First-principles data

When La2NP (space group R-3m) (-4.5% biaxial strain in the (0001) plane) is calculated with vdW-DF2, the near-Fermi-level density of states (DOS, window half-width ≈ 0.2 eV) is 0.157 states/eV per atom, the average Fermi velocity is 3.266 10⁵ m/s, the strain-induced change in total energy is 53.73 meV/atom and the mean in-plane normal stress in the tension-positive convention is -7.966 GPa.
We ran r²SCAN on orthorhombic GeO4Si (space group Cmmm, no. 65) (+3% uniaxial strain along [100], other dimensions held) (remark: doubtful) and found that its strain-induced change in total energy is 12.45 meV/atom.
When tetragonal Co2P2Sr (space group I4/mmm, no. 139) (+1.6% uniaxial strain along [001]) is calculated with GGA-PBEsol (remark: doubtful), the uniaxial normal stress (compression negative) is 0.658 GPa.
We ran r²SCAN+rVV10 on monoclinic CCrNTi (space group Cm, no. 8) (-0.75% biaxial strain in the (001) plane) and found that its near-Fermi-level density of states (DOS, window half-width ≈ 0.4 eV) is 0.162 states/eV per atom and its maximum site-projected spin moment is 2.266 Bohr magnetons.
When CoHg3O4 (space group Cm) is calculated with GGA-PBEsol, the avg. NN distance at the Hg site (4 neighbors) is 2.372 Å.
When tetragonal SeSn4Te3 (space group P4/mmm, no. 123) (-1.5% biaxial strain in the (001) plane) is calculated with PET-OMat-S (machine-learned potential), the V/N is 30.8 Å³/atom.
We ran LDA on trigonal CNTaZr (space group P3m1, no. 156) and found that its near-Fermi-level density of states (DOS, window half-width ≈ 0.2 eV) is 0.697 states/eV per atom and its average Fermi velocity is 2.967 10⁵ m/s.
When unstrained Cu2GeSe4Zn (tetragonal) is measured, the band gap is 1.63 eV. When stannite-type Cu2GeSe4Zn (-1.5% biaxial strain in the (001) plane) is calculated with GGA-PBEsol, the computed band gap is 0.00 eV.
Experiment gives Cr2MgO4 (cubic normal spinel, Fd-3m) at ambient pressure a = 8.332 Å (powder, Rietveld refinement of X-ray or neutron diffraction). Experiment gives Cr2MgO4 (spinel, Fd-3m) at ambient pressure a density of 4.429 g/cm³. When spinel Cr2MgO4 (at 5 GPa) is calculated with GGA-PBE, the lattice parameter a is 8.345 Å, the D_calc is 4.396 g cm⁻³, the ⟨dNN⟩ is 1.976 Å and the avg. NN distance at the O site (4 neighbors) is 1.990 Å.
When Se2Zr (P-3m1) is measured, the density is 5.47 g/cm³ and a = 3.77, c = 6.138 Å (octahedral, metal-rich sample). When trigonal Se2Zr (space group P-3m1, no. 164) is calculated with PBE+D3(BJ), the D_calc is 5.673 g cm⁻³, the ⟨dNN⟩ is 2.686 Å, the lattice parameter a is 3.737 Å, the cell length c is 6.031 Å and the avg. NN distance at the Zr site (6 neighbors) is 2.686 Å.
Experiment gives Mg3Sb2 (α, P-3m1) a formation enthalpy of -71.74 kcal/mol (298 K). When cubic Mg3Sb2 (space group Pn-3m, no. 224) is calculated with SevenNet-l3i5 (machine-learned potential), the formation energy per atom is -0.30 eV/atom.
When tetragonal AsCa6Cl6P (space group P4/mmm, no. 123) is calculated with GGA-PBE, the mh* (harmonic average over directions) is 0.436 mₑ, the VRH shear modulus G is 26.08 GPa, the Hill-averaged Young's modulus is 63.97 GPa, the elastic constant C11 is 89.25 GPa and the elastic constant C12 is 13.85 GPa.
We ran WC on Zr3Si3N8 (space group R-3m) and found that its electron effective mass is 0.49 mₑ.
When hexagonal As3LaSb2 (space group P-6m2, no. 187) (+1.5% biaxial strain in the (10-10) plane, other dimensions held) is calculated with r²SCAN, the ⟨dNN⟩ is 2.969 Å, the shortest center-to-vertex distance in the As coordination polyhedron is 2.930 Å and the maximum first-shell bond length around arsenic is 3.105 Å.
We ran GGA-PBEsol on trigonal Co8NbTiW2 (space group P3m1, no. 156) (+2.25% biaxial strain in the (11-20) plane) and found that its near-Fermi-level density of states (DOS, window half-width ≈ 0.4 eV) is 1.526 states/eV per atom, its DOS spin polarization near EF is -3.81 %, its maximum site-projected spin moment is 0.455 Bohr magnetons, its strain-induced change in total energy is 17.20 meV/atom and its mean in-plane normal stress in the tension-positive convention is 10.22 GPa.
We ran GGA-PBE on CuO2 (space group Fd-3m) (-2% biaxial strain in the (001) plane) and found that its computed band gap is 0.00 eV.
Measurements on C8Rb (phase not stated) find a band gap of 0 eV (a metal, no gap). When hexagonal C8Rb (space group P6/mmm, no. 191) is calculated with GGA-PBEsol, the computed band gap is 0.00 eV.
When Ruddlesden-Popper Ba2S4Zr (+0.5% biaxial strain in the (001) plane) is calculated with PET-OMAD-S (machine-learned potential), the V/N is 27.3 Å³/atom.
We ran PBE+D3(BJ) on trigonal GaIn3Se4 (space group P3m1, no. 156) (-1% biaxial strain in the (0001) plane) and found that its V/N is 27.6 Å³/atom.
We ran LDA on trigonal Pb2S3Zn (space group P3m1, no. 156) and found that its computed band gap is 0.82 eV.
We ran MACE-MPA-0 (machine-learned potential) on rhombohedral InO6V3 (space group R3, no. 146) (remark: doubtful) and found that its elastic constant C44 is 5.76 GPa, its polycrystalline Poisson's ratio ν (Hill average) is 0.380, its longitudinal sound velocity vl (polycrystalline) is 5.002 km/s, its transverse elastic wave velocity in the polycrystal is 2.200 km/s and its elastic Debye temperature θD is 254.4 K.
When trigonal HgMgS4Zn2 (space group P3m1, no. 156) is calculated with GGA-PBE, the computed band gap is 0.93 eV.
When CdTiBi2 (space group R-3m) is calculated with GGA-PBE (remark: without LO-TO splitting), the highest Γ-point phonon frequency is 187 cm⁻¹.
When trigonal Cu2GaO4Sc (space group P-3m1, no. 164) is calculated with r²SCAN, the VRH shear modulus G is 54.18 GPa, the Hill-averaged Young's modulus is 145.9 GPa, the elastic constant C11 is 227.3 GPa, the elastic constant C12 is 84.97 GPa and the elastic constant C13 is 107.4 GPa.
When 1T-VTe2 (space group P-3m1) is calculated with PBE+D3(BJ), the formation energy per atom is -0.29 eV/atom.
We ran HSE06@PBE on orthorhombic Ga2STe (space group Ima2, no. 46) (+1.5% biaxial strain in the (001) plane) and found that its computed minimum direct band gap is 0.614 eV.
We ran LAK on monoclinic MgO2Sn (space group P2_1/m, no. 11) (-0.5% uniaxial strain along [010]) and found that its mh* (harmonic average over directions) is 1.483 mₑ.
Experimentally, AlO4Ta (alumotantite, Pbcn) has a density of 7.47 g/cm³. When tetragonal AlO4Ta (space group I-4m2, no. 119) is calculated with GGA-PBEsol, the D_calc is 6.556 g cm⁻³, the ⟨dNN⟩ is 1.935 Å, the lattice parameter a is 3.810 Å, the cell length c is 9.491 Å and the avg. NN distance at the Al site (6 neighbors) is 1.935 Å.
We ran MACE-MPA-0 (machine-learned potential) on orthorhombic FeMnNiPt (space group Pmmm, no. 47) (-0.8% biaxial strain in the (001) plane) and found that its V/N is 13.0 Å³/atom.
We ran GGA-PBEsol on monoclinic GeHfO7Sc2 (space group Cm, no. 8) (remark: doubtful) and found that its mh* (harmonic average over directions) is 3.181 mₑ.
When monoclinic NaO2V (space group C2/m, no. 12) (+1% biaxial strain in the (001) plane) is calculated with vdW-DF, the magnetic moment per atom is 0.00 μ_B/atom.
When rhombohedral CdHgSTe (space group R3m, no. 160) (-1.5% biaxial strain in the (0001) plane) is calculated with Stillinger-Weber (force field) (remark: without LO-TO splitting), the highest Γ-point phonon frequency is 336 cm⁻¹.